DFT-PBE predicts that chromium tungsten molybdenum carbide (CrWMoC₂) (R3m) (on the lattice of TiWMoC2) has a resistivity times mean free path, ρλ (mean over directions) of 10.69 10⁻¹⁶ Ω m², a resistivity times mean free path, ρλ (in the basal plane) of 8.355 10⁻¹⁶ Ω m² and a resistivity times mean free path, ρλ (along c) of 24.24 10⁻¹⁶ Ω m².
revPBE gives indium gallium aluminum arsenide (InGa₂Al₂As₅) (I4̄m2) (+3% biaxial strain in the (001) plane) an energy relative to the unstrained cell of 12.94 meV/atom and a mean in-plane stress, positive in tension of 2.547 GPa.
MACE-MPA-0 (machine-learned potential) predicts that TiSi (titanium monosilicide) (Cmmm) (-2.4% uniaxial strain along [001]) has a lowest optical phonon at the zone centre (negative if imaginary) of 154.4 cm⁻¹.
DFT-PBE gives MgCuBiBr (P4/mmm) a volume of 24.8 Å³ per atom.
HSE06@PBE predicts that barium tin zirconium oxide (Ba₂SnZrO₆) (P4/mmm) has a calculated band gap of 3.96 eV. In experiments on BaZr0.5Sn0.5O3 (alloy, Pm-3m), the band gap is 4.2 eV (UV-vis diffuse reflectance at room temperature).
DFT-PBE gives Pb₂MgSeTe₂ (P3̄m1) (on the lattice of Pb2CdSeTe2) a shear modulus (Hill average) of 21.67 GPa, a Young's modulus (Hill average) of 55.07 GPa, an elastic constant C11 of 65.97 GPa, an elastic constant C12 of 25.37 GPa and an elastic constant C13 of 28.70 GPa.
DFT-PBE predicts that intermetallic Fe₂Co₃Ni₃ (Pmmm) (+2.4% uniaxial strain along [100]) has a density of states within about 0.2 eV of the Fermi level of 0.849 states/eV per atom, a spin polarisation near the Fermi level of -63.96 %, a largest spin moment on one atom of 2.712 μB, an energy relative to the unstrained cell of 2.644 meV/atom and a uniaxial stress, positive in tension of 3.461 GPa.
RPBE gives WMoSe6 (Amm2) a density of states within about 0.2 eV of the Fermi level of 0.537 states/eV per atom.
PBE+D3(BJ) gives Cs (P63/mmc) a calculated band gap of 0.00 eV. In experiments on Cs (bcc, Im-3m), the band gap is 0 eV (a metal, no gap).
SevenNet-l3i5+D3(BJ) (machine-learned potential) gives lead aluminum tantalum oxide (Pb₂AlTaO₆) (P4/mmm) a volume of 12.4 Å³ per atom.
DFT (LDA) predicts that SnMoSe4 (P3m1) (remark: doubtful) has a density of states within about 0.2 eV of the Fermi level of 0.312 states/eV per atom.
PET-OMat-S (machine-learned potential) predicts that YIn2N3 (P-3m1) has a lowest optical phonon at the zone centre (negative if imaginary) of 95.04 cm⁻¹.
LAK gives CoNiAl2 (P4/mmm) (remark: doubtful: it includes the strain energy of another functional's geometry) an energy of formation of -0.54 eV per atom.
r2SCAN+D3(BJ) predicts that titanium tin tantalum sulfide (TiSnTaS₆) (P3m1) (+1% biaxial strain in the (0001) plane) has a density of states within about 0.2 eV of the Fermi level of 0.297 states/eV per atom, an energy relative to the unstrained cell of 2.277 meV/atom and a mean in-plane stress, positive in tension of 1.852 GPa.
DFT-r2SCAN gives In3Cu5O4 (Cm) (remark: doubtful) a density of states within about 0.4 eV of the Fermi level of 0.185 states/eV per atom.
MACE-MPA-0 (machine-learned potential) predicts that Zn₃SeTe₂ (I4̄m2) has a volume of 27.8 Å³ per atom.